First-principles data

Within r²SCAN, Ba2AuAg3Ge4 in P-4m2 is found to have a formation energy per atom of -0.34 eV/atom. Within r²SCAN, Li2CaPbCl6 in R3 (-1.5% strain applied along the [0001] axis) is found to have a volume per atom of 23.7 Å³/atom. CrIr2Ni in I-4m2 was studied in SevenNet-l3i5 (machine-learned potential), where its volume per atom equals 13.0 Å³/atom. HfWS4 in C2/m (fixed HfTiS4 cell) was studied in HSE06+D3(BJ), where its calculated bandgap energy equals 0.00 eV. W2IrRh3Al2 in Amm2 was studied in r²SCAN, where its volume per atom equals 13.9 Å³/atom. Ti2V2C3 in R3m (+2% biaxial strain in the (0001) plane, other dimensions held) was studied in MN15-L, where its calculated bandgap energy equals 0.00 eV. In7N3P3As in Imm2 was studied in PET-OMAD-S (machine-learned potential), where its lowest optical phonon frequency at Γ (imaginary shown as negative) equals 36.69 cm-1. Within PET-OMat-S+D3(BJ) (machine-learned potential), BaFeTeO6 in P312 is found to have a lowest optical phonon frequency at Γ (imaginary shown as negative) of 87.90 cm-1. Mg2CuAlTe4 in I-42m was studied in DD-r2SCANH, where its calculated minimum direct energy gap equals 2.738 eV. TiMn2Cd in P4/mmm was studied in GGA-PBEsol (remark: doubtful), where its volume per atom equals 14.4 Å³/atom. V4ZnAlC2 in P-6m2 (+3% uniaxial deformation along [1-100], cell otherwise fixed) was studied in OFR2, where its density of electronic states g(E) within roughly 0.2 eV on either side of the Fermi level equals 0.598 states/eV per atom. C12H12Cl4AuN2 in P-1 (at 2 GPa) was studied in LDA, where its calculated bandgap energy equals 0.00 eV. MnFe2PtNi4 in P4/mmm was studied in PBEsol+DMFT, where its maximum dynamically screened moment of a d shell in the paramagnetic state equals 3.083 μB and its largest instantaneous d-electron local moment equals 3.372 μB. Within MS-B86bl, A15 V3Au (-2% strain applied along the [110] axis) is found to have a density of electronic states g(E) within roughly 0.2 eV on either side of the Fermi level of 1.599 states/eV per atom. Within r²SCAN, WAs in Pnma is found to have a volume per atom of 16.4 Å³/atom. BaSrAu3Ge4As in Pmm2 was studied in GGA-PBEsol, where its lowest optical phonon frequency at Γ (imaginary shown as negative) equals 41.81 cm-1. RuAl2 in Fm-3m was studied in LDA, where its bulk modulus equals 136 GPa. CoFeBi2O8 in Cmmm was studied in GGA-PBEsol (remark: doubtful: two programs disagree under PBEsol), where its extinction coefficient at 589 nm equals 2.293. SnSi2O6 in C2 was studied in GGA-PBEsol, where its mean distance between the tin site and the 4 closest atoms equals 1.938 angstrom. A15 V3Pt (+1% (001) biaxial strain) was studied in GGA-PBEsol, where its density of electronic states g(E) within roughly 0.2 eV on either side of the Fermi level equals 1.444 states/eV per atom, its energy relative to the unstrained structure equals 3.804 meV/atom and its average in-plane stress (tensile positive) equals 4.585 GPa. Within LDA, Sn3SSe2Te3 in P3m1 (on the lattice of Pt3SSe2Te3) is found to have a calculated bandgap energy of 0.00 eV. W3MoSe6Te2 in Pmm2 (+4.5% shear strain between [010] and [001]) was studied in HSE06@PBE, where its calculated minimum direct energy gap equals 1.324 eV. Within GGA-PBEsol, InGaMgS4 in R3m is found to have a directionally averaged hole effective mass (harmonic mean) of 1.093 m0, a modulus of rigidity (Hill average) of 15.32 GPa, a VRH Young's modulus of 42.90 GPa, a C11 of 89.86 GPa and a C12 of 64.21 GPa. Within HSE, MgCoGe in P4/nmm is found to have a volume per atom of 15.2 Å³/atom. GaYB6N8 in Pmm2 (P = 1 GPa) was studied in r2SCAN+rVV10, where its density of electronic states g(E) within roughly 0.4 eV on either side of the Fermi level equals 0.103 states/eV per atom. HfCuSn in Pnma was studied in SevenNet-0 (machine-learned potential) (remark: without LO-TO splitting), where its top zone-centre optical mode equals 207 cm-1. C3H9ClSi in P21/m (at 4 GPa) was studied in LDA, where its directionally averaged hole effective mass (harmonic mean) equals 1.425 m0. Within PBEsol+DMFT, Ti2InN in P63/mmc (-0.8% (10-10) biaxial strain) is found to have a maximum dynamically screened moment of a d shell in the paramagnetic state of 0.107 μB, a largest instantaneous d-electron local moment of 1.562 μB and a quasiparticle mass enhancement factor m*/m_b of 1.208. Br in Cmce (P = 1 GPa) was studied in r2SCAN+D3(BJ), where its volume per atom equals 29.2 Å³/atom. In the lab, Br (Cmce) at ambient pressure shows a volume of 32.57 Å³/atom (123 K, diffraction). Nb2Co8NiAl in P3m1 was studied in TM, where its net magnetic moment μ equals 0.56 Bohr magnetons per atom. Fe4CoRh in F-43m was studied in TPSS (remark: doubtful: it includes the strain energy of another functional's geometry), where its formation energy per atom equals 0.17 eV/atom. Cs2InBiI6 in R3 was studied in mTASK, where its calculated bandgap energy equals 0.99 eV.